{"formula": "cubic BaSnO3", "sg": "Pm-3m", "xc": "r2SCAN", "modulus of rigidity [GPa]": 103, "E [GPa]": 253, "experimental value": "shear modulus = 99.9 GPa (cubic, ceramic), Young's modulus = 244 GPa (cubic, ceramic)"}
{"formula": "Mg2Ta2Mo3N8", "sg": "Cmcm", "xc": "r2SCAN", "magnetization M [μB per atom]": 0.0}
{"formula": "KCa11Sb6", "sg": "I4/mmm", "xc": "r²SCAN+rVV10", "average volume per atom [A^3/atom]": 32}
{"formula": "Pd2Te7", "sg": "R-3", "xc": "r²SCAN+rVV10", "energy per unit area required to peel a layer from the bulk [meV/Å^2]": 32.9, "exfoliation energy E_exf (dispersion term omitted) [meV/Å^2]": 15.3}
{"formula": "Tm2GeO5", "sg": "P21/c", "xc": "HSE06", "formation energy from the elements [eV per atom]": -3.1}
{"formula": "NaZr27Bi18N18", "sg": "P3m1", "xc": "r2SCAN", "calculated E_gap [eV]": 0.0}
{"formula": "CaBe2As2", "sg": "I4/mmm", "case": "(102) surface", "xc": "r²SCAN+rVV10", "surface energy σ [J/m^2]": 0.7}
{"formula": "CsThIr4Ge4", "sg": "P4/nmm", "xc": "PBEsol", "average volume per atom [A^3/atom]": 21}
{"formula": "NiPd5", "sg": "Cmmm", "case": "(010) surface", "xc": "r2SCAN", "surface energy σ [J/m^2]": 1.7}
{"formula": "Al9O14", "sg": "C2/m", "case": "helium interstitial (He_{i})", "xc": "r2SCAN", "binding energy of a single interstitial He atom [eV]": -0.45, "relaxation volume of one He interstitial [Å3]": 2.3, "net cell magnetic moment change ΔM for one added He atom [μB]": 0.00}
{"formula": "Tl4Hf3O12(111)", "sg": "P-1", "xc": "r2SCAN", "surface energy σ [J/m^2]": 0.7}
{"formula": "LiMg2ZnInO5", "sg": "Cm", "xc": "a hybrid's calculation of manganese's light (HSE06 ΔSCF on r²SCAN+U's structure, scaled to measurement)", "Mn²⁺ emission energy [eV]": 1.71}
{"formula": "Zr6Ta2C7", "sg": "Fm-3m", "xc": "r2SCAN", "formation energy from the elements [eV per atom]": -0.9}
{"formula": "Li2Mg3SnP4", "sg": "I-42m", "xc": "HSEsol", "calculated E_gap [eV]": 2.2}
{"formula": "Tl2MgO4", "sg": "P4122", "xc": "r2SCAN", "modulus of rigidity [GPa]": 39, "E [GPa]": 107}
{"formula": "DyAl3C3", "sg": "P63/mmc", "xc": "HSE06", "remark": "4f levels left out", "calculated Eg (direct) [eV]": 1.53, "calculated band gap in the presence of spin-orbit coupling [eV]": 0.47}